DFT results

Task: estimate the PBE result for TiGeSb (P4/nmm).
Answer: shear modulus of elasticity 78 GPa and E 185 GPa

Q: What does r2SCAN give for ZnBaGe (P6<sub>3</sub>/mmc)?
A: The shear modulus of elasticity is 33.2 GPa and the E is 80 GPa.

Q: What does r2SCAN+rVV10 give for LiC<sub>3</sub>I (P3)?
A: The shear modulus of elasticity is 38 GPa and the E is 94 GPa.

Q: What does r2SCAN give for lithium fluoroborate (I-4)?
A: The shear modulus of elasticity is 2.9 GPa and the E is 7.3 GPa.

Q: What does r2SCAN+rVV10 give for ZnSr<sub>2</sub>O<sub>2</sub>I<sub>2</sub> (P-3m1)?
A: The shear modulus of elasticity is 11 GPa and the E is 29 GPa.

Task: estimate the r2SCAN result for KNaCd2P2 (Pnnm).
Answer: shear modulus of elasticity 21 GPa and E 51 GPa

Task: estimate the r2SCAN result for U2Ti (P6/mmm).
Answer: shear modulus of elasticity 138 GPa and E 311 GPa

As measured, B6P (R-3m) has a shear modulus of 205 GPa (polycrystal, derived from nanoindentation modulus and X-ray bulk modulus) and a Young's modulus of 454 GPa (polycrystal, nanoindentation).
Q: What does PBE give for boron subphosphide (R-3m)?
A: The shear modulus of elasticity is 190 GPa and the E is 433 GPa.

Task: estimate the r2SCAN result for monoclinic YKRb<sub>2</sub>F<sub>6</sub>.
Answer: shear modulus of elasticity 13 GPa and E 35 GPa

Q: What does r2SCAN give for Ca<sub>2</sub>SiB<sub>7</sub> (Pnma)?
A: The shear modulus of elasticity is 100 GPa and the E is 241 GPa.

Task: estimate the r2SCAN result for Ga<sub>8</sub>FeTi<sub>2</sub> (P4/mmm).
Answer: shear modulus of elasticity 46.5 GPa and E 122 GPa

Q: What does r2SCAN give for CuAu-ordered copper aluminum sulfide?
A: The shear modulus of elasticity is 38 GPa and the E is 99 GPa.

Task: estimate the r2SCAN+rVV10 result for PbZnK<sub>2</sub> (Cmcm).
Answer: shear modulus of elasticity 8 GPa and E 22 GPa

Q: What does r2SCAN+rVV10 give for AlPbF<sub>5</sub> (C2/m)?
A: The shear modulus of elasticity is 39 GPa and the E is 97 GPa.

Q: What does r2SCAN give for FeVP (Pnma)?
A: The shear modulus of elasticity is 138 GPa and the E is 345 GPa.

Task: estimate the r2SCAN+U result for BFO (Pbam).
Answer: shear modulus of elasticity 52.4 GPa and E 133 GPa